GGA-PBE gives a (11$\bar{2}$0) slab of trigonal GeSi$_5$ in #156 (7.8 Å film, hydrogen-capped) an ionization potential (IP) of 4.7 eV.
PBE+D4 gives a (110) surface slab of GaN (gallium nitride) (about 11 Å thick, with B for the outermost Ga) an ionization potential (IP) of 6.2 eV.
GGA-PBE predicts that the (11-20) surface of In2CO in R3m (7.4 Å film) has an ionization potential (IP) of 4.8 eV.
GGA-PBEsol predicts that a (010) slab of orthorhombic Y$_2$Sc$_3$N$_5$ (yttrium scandium nitride) in #71 (9.3 Å film) has an ionization potential (IP) of 3.3 eV.
vdW-DF-C09 predicts that a (110) slab of GaP (gallium phosphide) (9.6 Å film) has an ionization potential (IP) of 5.2 eV. When it is measured, the ionisation energy is 5.95 eV ((110) face).
PBEsol+D3(BJ) gives a free-standing 2D crystal of 4H-SnS$_2$ (1 layer) an ionization potential (IP) of 6.8 eV. In the lab, SnS2 (P-3m1) shows an ionisation energy of 6.44 eV (single crystal, 300 K, slight surface contamination, possible band bending, XPS).
PBE+D3(BJ) predicts that a free-standing 2D crystal of trigonal MoSeTe in #156 (2 layers) (remark: doubtful) has an ionization potential (IP) of 5.4 eV.
rSCAN predicts that a free-standing 2D crystal of α-GeS (4 layers) has an ionization potential (IP) of 5.2 eV. In experiments on GeS (orthorhombic layered, Pnma), the ionisation energy is 5.74 eV (XPS).
GGA-PBE predicts that the (100) surface of orthorhombic ZnSiN2 in Pna21 (13.1 Å film) has an ionization potential (IP) of 5.5 eV.
vdW-DF-C09 gives a sheet of Ag4BrClI2 in I4mm (1 layer) (remark: doubtful) an ionization potential (IP) of 6.4 eV.
HSE06@PBE gives a free-standing 2D crystal of monoclinic ordered WS$_{0.5}$Se$_{1.5}$ in #10 (2 layers) an ionization potential (IP) of 5.4 eV.
BLYP gives a (11$\bar{2}$0) slab of hexagonal NaBeAs (sodium beryllium arsenide) in #194 (7.6 Å film) an ionization potential (IP) of 4.3 eV.
HSE gives a (11$\bar{2}$0) slab of rhombohedral Be$_4$CdS$_3$Se$_2$ in #160 (3.6 Å film) an ionization potential (IP) of 7.1 eV.
GGA-PBE gives a (010) slab of monoclinic ordered MgS$_{0.5}$Te$_{0.5}$ in #8 (10.8 Å film) an ionization potential (IP) of 5.6 eV.
GGA-PBE gives the (110) surface of MgV2O6 in C2/m (13.0 Å film) an ionization potential (IP) of 7.4 eV.
GGA-PBEsol gives a (010) slab of monoclinic ordered Sc$_{0.5}$In$_{0.25}$Ga$_{0.25}$N in #11 (7.9 Å film) an ionization potential (IP) of 4.1 eV.
revTPSS predicts that a (11$\bar{2}$0) slab of trigonal Sn$_2$GeSeTe$_2$ in #156 (6.4 Å film) has an ionization potential (IP) of 4.5 eV.
GGA-PBEsol gives a (10$\bar{1}$0) slab of hexagonal LiCaP (lithium calcium phosphide) in #189 (18.0 Å film) an ionization potential (IP) of 2.9 eV.
GGA-PBE predicts that a (001) slab of rutile-type SiO$_2$ (8.1 Å film) has an ionization potential (IP) of 6.8 eV. Measurements on SiO2 (amorphous) find an ionisation energy of 9.4 eV.
RPBE+D3 gives a sheet of BiSb3Se3Te3 in Cm (1 layer) (remark: doubtful) an ionization potential (IP) of 4.9 eV.
HSE06@PBE gives a free-standing 2D crystal of monoclinic BiSb$_3$Se$_4$Te$_2$ in #6 (1 layer) an ionization potential (IP) of 5.8 eV.
PBE0@PBE gives the (001) surface of SnZnSi2O6 in C2/c (5.1 Å film) an ionization potential (IP) of 7.9 eV.
GGA-PBE predicts that neutral S on the W site (S$_{W}$) in a sheet of WS$_2$ (tungsten sulfide) (36-atom cell) has an ionization potential (IP) of 5.2 eV.
r²SCAN gives a (100) slab of orthorhombic Ge$_5$Si in #44 (6.1 Å film, hydrogen-capped) an ionization potential (IP) of 4.8 eV.
GGA-PBEsol predicts that a (100) slab of orthorhombic ordered Si$_{0.5}$Ge$_{0.5}$ in #40 (5.9 Å film, hydrogen-capped) has an ionization potential (IP) of 4.7 eV.
GGA-PBE predicts that the (100) surface of Mg5ZnO6 in C2/m (12.8 Å film) has an ionization potential (IP) of 5.1 eV.
LDA gives a free-standing 2D crystal of ordered W$_{0.5}$Mo$_{0.5}$S$_2$ an ionization potential (IP) of 6.1 eV.
HSE gives a free-standing 2D crystal of hexagonal BN in #187 (5 layers) an ionization potential (IP) of 6.6 eV.
GGA-PBE predicts that the (100) surface of GeTiO4 in Cmmm (16.2 Å film) has an ionization potential (IP) of 7.5 eV.
GGA-PBE predicts that a (101) slab of tetragonal Li$_2$PdH$_4$ (lithium palladium hydride) in #139 (11.0 Å film) has an ionization potential (IP) of 5.5 eV.
GGA-PBE predicts that a (11$\bar{2}$0) slab of trigonal CaCd$_2$As$_2$ (calcium cadmium arsenide) in #164 (6.7 Å film) has an ionization potential (IP) of 4.4 eV.
LDA gives a free-standing 2D crystal of Bi$_5$SbTe$_2$Se$_7$ an ionization potential (IP) of 5.8 eV.